DFT results

## trigonal Zr3Co2Cu3 (space group #157)
r2SCAN results
D(E) averaged from about 0.4 eV below to about 0.4 eV above EF: 0.781 states/eV per atom

## tetragonal ordered LiIn0.5Ga0.5Te2 (space group #82), neutral Ga on the Li site (Ga_Li) (site 2 of 2), supercell of 40 atoms
HSE06 results
calculated highest occupied to lowest unoccupied eigenvalue gap: 1.228 eV

## rhombohedral Cs5AuAs2 (space group #166)
AM05 results
direction-averaged hole mass mh (harmonic mean): 0.705 m0

## trigonal ordered Hf0.2Ti0.8S0.8Se1.2 (space group #156)
WC results
remark: doubtful: it includes the strain energy of another functional's geometry
E_form: -1.31 eV/atom

## AgCu2PS4 (space group Pmn21)
ωB97X results
calculated largest Eg near the Fermi energy: 7.264 eV
calculated highest occupied to lowest unoccupied eigenvalue gap: 7.264 eV

## monoclinic ordered Sr0.2Ca0.8O (space group #12), S replacing O (S_O) (next to 4 Ca and 2 Sr), 1 out of 15
PBEsol results
substitutional energy: 3.05 eV

## (001) orthorhombic Gd2ZrO5 surface (space group #63), slab thickness = 16.3 Å
HSEsol results
ionization energy: 4.90 eV

## Ta11Nb (space group Cmmm), (010) surface, 13.9 Å film
r2SCAN+SOC results
WF: 4.84 eV

## monoclinic V4Cr5 (space group #12)
r2SCAN results
volume per atom: 12.0 A^3/atom

## Ca2Ru2O7 (space group Fd-3m), Os substituting for Ru, 1 in 8
PBEsol results
remark: doubtful: the cells may be in different spin or electronic states, so their differences needn't come from the stated change
D(E) averaged from about 0.4 eV below to about 0.4 eV above EF: 0.581 states/eV per atom

## tetragonal Mn2Hg5 (space group #127)
r2SCAN+rVV10 results
D(E) averaged from about 0.4 eV below to about 0.4 eV above EF: 0.459 states/eV per atom
degree of spin polarisation around EF: -30.09 %
largest atomic spin magnetic moment: 4.280 μ_B
observed: ordered moment 4.5 μB (tetragonal, for Mn, 4.2 K)

## (110) cubic InNiBi surface (space group #216), slab thickness = 4.5 Å
PBEsol+DMFT results
calculated band gap Eg: 0.00 eV

## monoclinic CsRbAgSb (space group #11), neutral Rb-site vacancy (V_Rb), relative to the pure elements, supercell of 32 atoms
r2SCAN results
remark: doubtful: it includes the strain energy of another functional's geometry
defect formation energy: 1.65 eV

## (001) orthorhombic MgRhIn2 surface (space group #63), slab thickness = 8.4 Å
r2SCAN results
D(E) averaged from about 0.2 eV below to about 0.2 eV above EF: 0.458 states/eV per atom

## monoclinic SnSi3C (space group #8), neutral Si-site vacancy (V_Si) (site 4 of 6), supercell of 30 atoms
r2SCAN results
remark: doubtful: the cells may differ in a second way, such as a distortion that only some of them made, so their differences needn't come from the stated change
D(E) averaged from about 0.4 eV below to about 0.4 eV above EF: 0.145 states/eV per atom

## NbGe, (001) film, about 10 Å thick, with Ta for the outermost Nb
PBEsol results
WF: 4.24 eV

## orthorhombic ZnSiN2 (space group #33), Bi replacing Zn (Bi_Zn), 1 out of 8
HSE06 results
substitutional energy: 5.88 eV

## monoclinic ordered Cd0.375Hg0.5Zn0.125S (space group #6), Ga replacing Cd (Ga_Cd) (site 3 of 3), 1 out of 6
r2SCAN results
calculated largest Eg near the Fermi energy: 0.466 eV
calculated highest occupied to lowest unoccupied eigenvalue gap: 0.000 eV

## tetragonal FeRh2Co (space group #119), neutral Co-site vacancy (V_Co), supercell of 32 atoms
HSE06 results
D(E) averaged from about 0.4 eV below to about 0.4 eV above EF: 0.490 states/eV per atom
degree of spin polarisation around EF: -51.27 %
largest atomic spin magnetic moment: 3.475 μ_B

## rhombohedral ZnO (space group #160), neutral Zn-site vacancy (V_Zn) (site 3 of 3), supercell of 24 atoms
DSH results
remark: doubtful
calculated largest Eg near the Fermi energy: 1.407 eV
observed: undoped ZnO (wurtzite, P63mc): band gap 3.38 eV

## LiYF4 (space group I41/a), neutral Li-on-Y antisite, 24-atom cell, from the pure elements
r2SCAN results
remark: doubtful: the cell, or its vacuum, may be too small for this result
defect formation energy: 13.80 eV

## (110) tetragonal HfTiMoNi surface (space group #99), slab thickness = 9.0 Å
optPBE-vdW results
remark: doubtful: it includes the strain energy of another functional's geometry
surface energy: 2.14 J m⁻²

## HfSn4SSe9, As substituting for Se (site 2 of 9) in a sheet, 1 in 18
optB86b-vdW results
remark: doubtful: it includes the strain energy of another functional's geometry
substitutional energy: 2.02 eV

## (10-10) trigonal HfZr2C3 surface (space group #164), slab thickness = 14.2 Å
HSE06 results
remark: doubtful: it includes the strain energy of another functional's geometry
surface energy: 4.08 J m⁻²